Task: estimate the PBEsol result for hexagonal SrCuSi [P6$_{3}$/mmc].
Answer: volume 22.0 Å³ per atom

Q: What does PET-MAD-S 1.6 (machine-learned potential) give for hexagonal radium oxide [P6$_{3}$mc]?
A: The volume is 28.4 Å³ per atom.

Q: What does MACE-MPA-0 (machine-learned potential) give for monoclinic Y$_{2}$Re$_{2}$CSi$_{2}$ [C2/m] (at 3 GPa)?
A: The volume is 16.7 Å³ per atom.

Task: estimate the PET-OMAD-S (machine-learned potential) result for LaCu2Si [Cmcm].
Answer: volume 17.7 Å³ per atom

Task: estimate the r²SCAN result for tetragonal CaRhCoP$_{2}$ [I-4m2].
Answer: volume 15.0 Å³ per atom

Q: What does PBEsol give for orthorhombic TaCoAg [Cmcm] (+0.8% uniaxial strain along [010])?
A: The volume is 15.0 Å³ per atom.

Task: estimate the r2SCAN+D3(BJ) result for trigonal Nb$_{2}$W$_{2}$S$_{7}$Te [P3m1].
Answer: volume 19.4 Å³ per atom

Task: estimate the MACE-MPA-0 (machine-learned potential) result for ε1-tricopper germanide.
Answer: volume 12.9 Å³ per atom

Q: What does EAM (force field) give for orthorhombic Mo$_{2}$Co$_{3}$Al [Cmmm] (remark: doubtful: it relaxed to a cell whose proportions differ from the given one's by over 8%)?
A: The volume is 13.7 Å³ per atom.

Task: estimate the PET-MAD-S 1.6 (machine-learned potential) result for orthorhombic V$_{5}$Si [Cmmm] (-2% biaxial strain in the (001) plane).
Answer: volume 12.9 Å³ per atom

Q: What does GAM give for rhombohedral SrHfF$_{6}$ [R-3]?
A: The volume is 21.8 Å³ per atom.
Measurements on SrHfF6 (P21/c) find a volume of 15.94 Å³/atom (293 K, diffraction).

Task: estimate the PET-OMat-S (machine-learned potential) result for rhombohedral Pb$_{3}$Si$_{4}$C$_{3}$ [R3m].
Answer: volume 21.3 Å³ per atom

Task: estimate the WC result for orthorhombic Cd$_{3}$STe$_{2}$ [Imm2] (-3% biaxial strain in the (001) plane).
Answer: volume 29.8 Å³ per atom

Q: What does PET-OMAD-S+D3(BJ) (machine-learned potential) give for triclinic CH$_{3}$F$_{2}$NOS [P-1] (at 1 GPa)?
A: The volume is 10.3 Å³ per atom.

Q: What does HSE06 give for Cd2SeTe [P3m1] (+3% biaxial strain in the (11-20) plane)?
A: The volume is 33.1 Å³ per atom.

Q: What does PBEsol give for HfTiCoSi2 [I-4m2]?
A: The volume is 15.5 Å³ per atom.